Calculated properties

[r2SCAN] Sc2Ti5B8O2 (Immm, No. 71): volume = 9.6 Å³/atom
[r2SCAN+U] Ba2OsMoO6 (Fm-3m): volume = 13.5 Å³/atom
[HSE06] Ba2OTe (C2/c, No. 15): volume = 34.8 Å³/atom [experiment: Ba2OTe (P4/nmm): volume = 31.49 Å³/atom (200 K, diffraction)]
[PBE] Ca4YSbAs2 (I4/mcm): volume = 27.8 Å³/atom
[r2SCAN+U] Pb7Fe7F34 (P-1): volume = 14.2 Å³/atom [experiment: Pb7Fe7F34 (C2/m): volume = 14.24 Å³/atom (diffraction)]
[r2SCAN] SrF2 (Pnma): volume = 14.7 Å³/atom [experiment: SrF2 (Fm-3m): volume = 16.26 Å³/atom (diffraction)]
[r2SCAN] Tl4Ca3Mn2S7 (P3m1): volume = 26.4 Å³/atom
[r2SCAN] LaRe2B2 (Fddd, No. 70): volume = 15.8 Å³/atom
[r2SCAN+rVV10] Ba2ZrO4 (P4/mmm, No. 123): volume = 16.9 Å³/atom [experiment: Ba2ZrO4 (I4/mmm): volume = 17.16 Å³/atom (diffraction)]
[PBE] NdRu2BeGa2 (P4/mmm): volume = 17.0 Å³/atom
[r2SCAN] NaLi2F3 (P-3m1, No. 164): volume = 9.3 Å³/atom
[r2SCAN] Sr2Fe3O3S2 (Pbam, No. 55): volume = 14.9 Å³/atom
[PBE+U] NiFeO(AsO4) (C2/c): volume = 12.2 Å³/atom
[PBE] K2AgAs (Cmcm, No. 63): volume = 30.8 Å³/atom [experiment: K2AgAs (C2221): volume = 29.86 Å³/atom (diffraction)]
[HSEsol] Rb2MgI4 (I4/mmm, No. 139): volume = 42.5 Å³/atom
[PBE] NbCo3B2 (R-3m, No. 166): volume = 9.8 Å³/atom
[HSE06] CsBiF4 (P63/mmc, No. 194): volume = 20.0 Å³/atom
[HSE06] Ba2Be2HfO6 (R-3m, No. 166): volume = 13.4 Å³/atom
[r2SCAN] K2Cr4O13 (C2, No. 5), ISPIN = 1: volume = 17.6 Å³/atom [experiment: K2Cr4O13 (Pc): volume = 15.71 Å³/atom (173 K, diffraction)]
[r2SCAN+U] Ca2CoVO5 (Ima2, No. 46): volume = 12.2 Å³/atom
[r2SCAN] Nb3Ir3Ga2As (I-4m2, No. 119): volume = 18.0 Å³/atom
[r2SCAN+U] Cs3CoFeO5 (P21/m, No. 11): volume = 22.1 Å³/atom
[r2SCAN+U] CrCO3 (C2/c): volume = 10.3 Å³/atom
[r2SCAN+U] KCrTiF6 (P4mm, No. 99): volume = 15.3 Å³/atom